DFT results

At the PBE+D3(BJ) level, a sheet of Hg3AsSe3SI (P63mc) (1 layer) shows an electron effective mass of 0.40 mₑ. According to GGA-PBEsol, the HfMoN2 (11-20) surface (P-6m2, no. 187) (4.4-Å-thick slab) has a near-Fermi-level density of states (DOS, window half-width ≈ 0.2 eV) of 0.681 states/eV per atom. At the r²SCAN+SOC level, the RbKCl2 (110) surface (P4/mmm, no. 123) (13.1-Å-thick slab) (remark: doubtful: it includes the strain energy of another functional's geometry) shows a surface formation energy of 0.13 J/m^2. At the GGA-PBEsol level, the (110) surface of rock-salt TiC (Fm-3m) (4.6 Å film) shows a surface formation energy of 4.03 J/m^2. Experiment gives TiC (Fm-3m) a mean surface energy of 1.19 J/m² (polycrystal). At the HSE06@PBE level, a 2D form of In6TeSe3S2 shows a theoretical widest band gap in the vicinity of the Fermi level of 2.485 eV and a theoretical energy separation between the highest filled and lowest empty states of 2.485 eV. At the r²SCAN+SOC level, In_{Al} (site 1 of 2) in D022 VAl3 (I4/mmm, no. 139) (on 1 of 27 sublattice sites) (remark: doubtful: it includes the strain energy of another functional's geometry) shows a substitution energy E_sub of 1.20 eV. At the MACE-MPA-0 (machine-learned potential) level, Zn6Se3TeS2 (P2) shows a bulk elastic modulus of 61 GPa. At the r²SCAN+D3(BJ)-ATM level, HfZr2TiO8 (I-4, no. 82) shows a theoretical band-gap energy of 3.87 eV. At the PBE+D3(BJ) level, a 2D form of BiSbN2F2 (C2/c, no. 15) (2-layer-thick film) shows a cleaving energy of 0.50 J/m^2. At the GGA-PBE level, Sr2ZrNbO6 (P4/m, no. 83) shows an average volume per atom of 13.9 Å^3/atom. According to GGA-PBEsol, the (010) surface of LaTaO4 (C2/c) (5.7 Å film) (remark: doubtful) has a theoretical band-gap energy of 4.02 eV. According to PBEsol+D3(BJ), the Al2CS (11-20) surface (R3m, no. 160) (5.2-Å-thick slab) (remark: doubtful: the gap is so narrow that the bands may be crossed or inverted) has a theoretical min. direct gap of 0.044 eV. At the AM05 level, the alpha-Sn (001) surface (Fd-3m, no. 227) (film thickness: 11.6 Å, termination: H) shows an EA of 4.22 eV. According to PBE+D3, InGaAl2O6 (R3) (remark: doubtful) has a hole effective mass (harmonic mean over directions) of 2.023 mₑ. At the AM05 level, β-TaNO (P21/c) shows a theoretical band-gap energy of 1.80 eV. Experimentally, it has a band gap of 2.4 eV (powder, metal-loaded photocatalyst). According to HSE06@PBE, AlF3 (Pm-3m, no. 221) has a theoretical widest band gap in the vicinity of the Fermi level of 9.994 eV and a theoretical energy separation between the highest filled and lowest empty states of 9.994 eV. As measured, AlF3 (R-3c) has a band gap of 11.0 eV (approximate value). At the GGA-PBEsol level, the β-Sn3N4 (0001) surface (5.2-Å-thick slab) shows a ⟨d_NN⟩ of 2.007 Å, a film thickness (nucleus to nucleus) of 4.778 Å and a shortest interatomic distance of 1.935 Å. According to GGA-PBEsol, Zr_{La} in LaAgPb5 (P4/mmm, no. 123) (on 1 of 4 sublattice sites) has a substitution energy E_sub of 2.38 eV. According to GGA-PBE, Zn_{Al}⁰ in Zn2GaAl3O8 (R-3m, no. 166) (28-site supercell, all Δμ = 0 relative to the elemental phases) has a defect formation energy of 5.80 eV. According to PET-MAD-S 1.6 (machine-learned potential), the HgZnSeTe (11-20) surface (R3m, no. 160) (8.6-Å-thick slab) has a surface formation energy of 0.28 J/m^2. At the LDA level, the (10-10) surface of WN (P63mc) (9.9 Å film) shows a surface formation energy of 1.57 J/m^2. At the GGA-PBEsol level, a neutral Co-on-Si antisite in B20 CoSi (P213) (32-atom cell) shows a mean outward relaxation of the nearest neighbours around the defect of 0.001 Å and a maximum atomic displacement in the host lattice of 0.101 Å. According to GGA-PBE, the monoclinic HfO2 (010) surface (P2_1/c, no. 14) (7.7-Å-thick slab) has an ionization energy of 3.69 eV. According to PET-OMAD-S (machine-learned potential), V_{Ti}⁰ in TiTaNb2C4 (P4mm, no. 99) (32-site supercell, all Δμ = 0 relative to the elemental phases) has a defect formation energy of 6.25 eV. According to PET-OMat-S (machine-learned potential), Ga4SbAs2P (P-42m) has a heat of formation of -0.27 eV per atom. According to GGA-PBEsol, the CoNiGeSi (010) surface (Pmc2_1, no. 26) (11.6-Å-thick slab) has a near-Fermi-level density of states (DOS, window half-width ≈ 0.2 eV) of 0.359 states/eV per atom. According to LDA, the (11-20) surface of CaFI (P63/mmc) (5.5 Å film) has an EA of 1.64 eV. According to revPBE, L12 Fe3Ge has a near-Fermi-level density of states (DOS, window half-width ≈ 0.2 eV) of 0.685 states/eV per atom, a spin polarization around the Fermi energy of -58.99 % and a maximum atom-resolved spin moment of 2.176 μB. As measured, Fe3Ge (Pm-3m) has an ordered moment of 2.2 μB (for Fe, magnetization and Mossbauer spectroscopy). According to GGA-PBE, the L10 NiPt (110) surface (3.8-Å-thick slab) has a net magnetic moment μ of 0.65 μB per atom. According to PBE+D3(BJ), a 2D form of Bi2Sb4Te9 (C2/m, no. 12) (2-layer-thick film) has an ionization energy of 4.75 eV. According to HSE06@PBE, Mg2CdO3 (Immm, no. 71) has a theoretical band-gap energy of 3.21 eV. At the GGA-PBEsol level, θ-TaN shows an average volume per atom of 10.6 Å^3/atom. In the lab, TaN (P-6m2) shows a volume of 10.78 Å³/atom (diffraction).